{"formula": "KCoAu3(CN)6", "sg": "C2, No. 5", "xc": "DFT (r2SCAN)", "atomic volume [Å^3/atom]": 18, "experiment": "KCoAu3(CN)6 (P312): volume = 18.54 Å³/atom (diffraction)"}
{"formula": "LaSn2", "sg": "P6/mmm, No. 191", "xc": "DFT (PBE)", "atomic volume [Å^3/atom]": 31}
{"formula": "V3TeBr4Cl3", "sg": "P1, No. 1", "xc": "r²SCAN+U+rVV10", "atomic volume [Å^3/atom]": 26}
{"formula": "Li2CuAlP2", "sg": "P-4m2, No. 115", "xc": "DFT (r2SCAN)", "atomic volume [Å^3/atom]": 15}
{"formula": "Ni3GaAl", "sg": "R-3m", "xc": "DFT (r2SCAN)", "atomic volume [Å^3/atom]": 12}
{"formula": "Cu2Ni5O8", "sg": "Immm, No. 71", "xc": "DFT (r2SCAN)", "atomic volume [Å^3/atom]": 9}
{"formula": "RbFeO2", "sg": "Pna2_1, No. 33", "xc": "r²SCAN+U", "atomic volume [Å^3/atom]": 17, "experiment": "RbFeO2 (Pbca): volume = 16.86 Å³/atom (298 K, diffraction)"}
{"formula": "ordered Cs0.5K0.5AsO3", "sg": "C2, No. 5", "xc": "DFT (r2SCAN)", "atomic volume [Å^3/atom]": 20}
{"formula": "ErFe3(BO3)4", "sg": "R32", "xc": "DFT (PBE)", "atomic volume [Å^3/atom]": 10, "experiment": "volume = 10.03 Å³/atom (296 K, diffraction)"}
{"formula": "Cs4Fe3I5O24", "sg": "P2, No. 3", "xc": "r²SCAN+U", "atomic volume [Å^3/atom]": 15}
{"formula": "MgZn2N2", "sg": "P-3m1", "xc": "r²SCAN+rVV10", "atomic volume [Å^3/atom]": 11}
{"formula": "Ca3Sb2", "sg": "I-43d, No. 220", "xc": "DFT (r2SCAN)", "atomic volume [Å^3/atom]": 33}